Fe2NiSn (F-43m) by DFT (PBEsol) → density of states within about 0.2 eV of the Fermi energy 0.823 states/eV per atom, mean carrier speed at the Fermi energy 3.218 10⁵ m/s, spin polarization ratio near the Fermi energy -48.32 %, Voigt–Reuss–Hill shear modulus 49.67 GPa, E_Hill 135.8 GPa, C11 190.6 GPa
HfNbAg (#129) by BLYP → density of states within about 0.2 eV of the Fermi energy 0.845 states/eV per atom
CsCl-type PdLi (#221) by HSE12s+SOC → density of states within about 0.2 eV of the Fermi energy 0.161 states/eV per atom, mean carrier speed at the Fermi energy 13.96 10⁵ m/s
BaMn2PAs (#107) by v2-sregTM → density of states within about 0.2 eV of the Fermi energy 0.584 states/eV per atom, spin polarization ratio near the Fermi energy -17.25 %, maximum atom-resolved spin moment 1.771 μB
Sc3Pd2Zn (#123) by DFT (r2SCAN) (remark: doubtful: the average over energy may be far from the value at the Fermi level itself, and can even change the other way) → density of states within about 0.2 eV of the Fermi energy 0.552 states/eV per atom
MgHf4InC2 (P-6m2) by DFT (PBEsol) → density of states within about 0.2 eV of the Fermi energy 0.500 states/eV per atom, Voigt–Reuss–Hill shear modulus 56.83 GPa, E_Hill 147.0 GPa, C11 260.2 GPa, C12 74.53 GPa, C13 47.90 GPa
GaB3N3As (#160), using the AlB3N3As cell parameters by hybrid DFT (HSE06) → density of states within about 0.2 eV of the Fermi energy 0.060 states/eV per atom
Rh3Ag2Sb (#164), (0001) biaxial strain, ε_∥ = +2.4%, ε_⊥ = 0 by DFT (LDA) → density of states within about 0.2 eV of the Fermi energy 0.987 states/eV per atom
Ba2SrInC (P4/mmm) by MS-PBEl → density of states within about 0.2 eV of the Fermi energy 1.613 states/eV per atom
ordered TiSe0.5S0.5 (#74), using the Zr2SeS cell parameters by DFT (r2SCAN) (remark: doubtful) → density of states within about 0.2 eV of the Fermi energy 0.919 states/eV per atom
Sr2Cr3As2O2 (#119), (001)-plane biaxial strain: -2% by HSEsol → density of states within about 0.2 eV of the Fermi energy 0.262 states/eV per atom, spin polarization ratio near the Fermi energy 28.77 %, maximum atom-resolved spin moment 3.532 μB, strain-induced change in total energy 8.417 meV per atom, average in-plane normal stress (+ tensile, − compressive) -3.853 GPa [observed: unstrained Sr2Cr3As2O2 (I4/mmm): ordered moment = 2.68 μB (for Cr, neutron powder diffraction)]
Ti3Pb (#194) by DFT (PBEsol) → density of states within about 0.2 eV of the Fermi energy 1.169 states/eV per atom
Ru2NiAl3 (#123) by WC → density of states within about 0.2 eV of the Fermi energy 0.574 states/eV per atom
Ti2MoC (C2/m) by optB88-vdW → density of states within about 0.2 eV of the Fermi energy 0.702 states/eV per atom, mean carrier speed at the Fermi energy 3.199 10⁵ m/s
HfNbMo (#74) by DFT (PBEsol) → density of states within about 0.2 eV of the Fermi energy 0.976 states/eV per atom, Voigt–Reuss–Hill shear modulus 60.68 GPa, E_Hill 163.8 GPa, direction-averaged Drude plasma frequency 4.711 eV, direction-averaged ρλ 10.47 10⁻¹⁶ Ω m², ν (Hill average) 0.350
Hf2AlSi2 (Immm), -0.8% biaxial strain in the (010) plane by hybrid DFT (HSE06) → density of states within about 0.2 eV of the Fermi energy 0.327 states/eV per atom, strain-induced change in total energy 1.781 meV per atom, average in-plane normal stress (+ tensile, − compressive) -2.210 GPa